Simulation summary

When triclinic ScTa<sub>3</sub>N<sub>6</sub> (space group P1, triclinic) is calculated with DFT (r2SCAN), the magnetic moment per atom is 0.00 μ_B/atom.

We ran r2SCAN+rVV10 on orthorhombic Mg<sub>3</sub>TeSe<sub>2</sub> (space group Cmcm, orthorhombic) and found that its volume per atom is 22.2 Å^3/atom.

We ran r2SCAN+U, at the ground state's structure on Cs2KYH6 (space group Fm-3m) and found that its estimated depth of the Ce³⁺ 5d level below the conduction band edge is 0.88 eV.

We ran r2SCAN+rVV10 on BaAuC6 (space group R3m) and found that its density is 5.85 g/cm3, its formation energy ΔE<sub>cp</sub> relative to the most competing phases is 9 meV atom⁻¹, its atomisation energy per atom is 6.75 eV/atom and its electronic DOS g(E<sub>F</sub>) is 0.22 per eV per atom.

We ran r2SCAN+rVV10 on monoclinic RbSeS (space group C2/c, monoclinic) and found that its density is 3.46 g/cm3, its formation energy ΔE<sub>cp</sub> relative to the most competing phases is 64 meV atom⁻¹ and its atomisation energy per atom is 2.97 eV/atom.

We ran DFT (r2SCAN) on orthorhombic Tm<sub>6</sub>Ni<sub>3</sub>Zn<sub>2</sub> (space group Imm2, orthorhombic) and found that its volume per atom is 21.0 Å^3/atom.

When orthorhombic TiPt<sub>2</sub>(001) surface (space group Immm, orthorhombic) is calculated with DFT (r2SCAN), the work function is 5.03 eV.

We ran DFT-PBEsol on monoclinic Ir<sub>4</sub>GaGe<sub>3</sub> (space group Pm, monoclinic) and found that its magnetic moment per atom is 0.00 μ_B/atom.

We ran r2SCAN+rVV10 on Cu2TaNiTe4 (space group Fmm2) and found that its magnetic moment per atom is 0.12 μ_B/atom.

We ran r2SCAN+rVV10 on a neutral Se vacancy in Sr3Cd2As2Se2 (space group R-3m) (Se-rich) and found that its E<sub>form</sub> is 5.19 eV.

We ran r2SCAN+rVV10 on monoclinic Tl<sub>2</sub>CuVSe<sub>4</sub> (space group C2/c, monoclinic) and found that its magnetic moment per atom is 0.00 μ_B/atom.

We ran r2SCAN+rVV10 on beta-TeO2 (space group Pbca) and found that its E<sub>form</sub> is -1.08 eV/atom. Measurements on it find a formation enthalpy of -323 kJ/mol (orthorhombic).

When rhombohedral LaSiTe<sub>3</sub> (space group R-3, rhombohedral) is calculated with DFT (r2SCAN), the density is 4.81 g/cm3, the formation energy ΔE<sub>cp</sub> relative to the most competing phases is 74 meV atom⁻¹ and the atomisation energy per atom is 4.03 eV/atom.

We ran DFT (r2SCAN) on tetragonal KCuZnTe<sub>2</sub>(001) surface (space group I-4m2, tetragonal) and found that its γ<sub>surf</sub> is 0.23 J/m².

When NbVPt₄ (space group Pmmm, #47) is calculated with r2SCAN+rVV10, the magnetic moment per atom is 0.00 μ_B/atom.

When orthorhombic BaAg<sub>5</sub>Al<sub>7</sub> (space group Imm2, orthorhombic) is calculated with DFT (r2SCAN), the bulk modulus is 79 GPa.

When cubic lanthanum oxide is calculated with hybrid DFT (HSE06), the E<sub>form</sub> is -3.53 eV/atom. Experimentally, La2O3 (P-3m1) has a formation enthalpy of -1792 kJ/mol, or -3.714 eV/atom (powder, 298.15 K, assessed combustion and solution calorimetry).

We ran DD-RSH-CAM with spin-orbit coupling on monoclinic LiHgBO<sub>3</sub> (space group C2/c, monoclinic) and found that its computed band-gap energy is 4.43 eV.

When Ni on Cu's site in RbLiCuAlSnS5 (space group P2221) is calculated with r2SCAN, against HSE06's band edges, the donor ionisation energy (E<sub>C</sub> − E<sub>D</sub>) is 1.55 eV, the acceptor level above the VBM is 2.25 eV, the ionization energy of the deepest defect level, measured from the nearer band edge is 0.85 eV, the E<sub>peak</sub> of the acceptor emission is 1.26 eV and the classical capture barrier height in the configuration coordinate diagram is 1.35 eV.

When tetragonal Al<sub>8</sub>Ge (space group I4/mmm, tetragonal) is calculated with DFT (r2SCAN), the density is 3.30 g/cm3, the formation energy ΔE<sub>cp</sub> relative to the most competing phases is 68 meV atom⁻¹, the atomisation energy per atom is 3.56 eV/atom and the electronic DOS g(E<sub>F</sub>) is 0.37 per eV per atom.

When a neutral O vacancy (V<sub>O</sub>) in cubic Co<sub>2</sub>ScAl<sub>3</sub>O<sub>8</sub> (space group P4<sub>3</sub>32, cubic) (O-rich) is calculated with r2SCAN+U, the E<sub>form</sub> is 6.70 eV.

When hexagonal LiIrAsP(10-10) surface (space group P6<sub>3</sub>mc, hexagonal) is calculated with DFT (r2SCAN), the γ<sub>surf</sub> is 0.93 J/m².

We ran DFT (r2SCAN) on the (041) surface of LaNi4Ru (space group Cmmm) and found that its work function is 3.65 eV.

We ran HSEsol on Ag4SnGe3P4H12I8Br4 (space group P1) and found that its computed band-gap energy is 1.72 eV.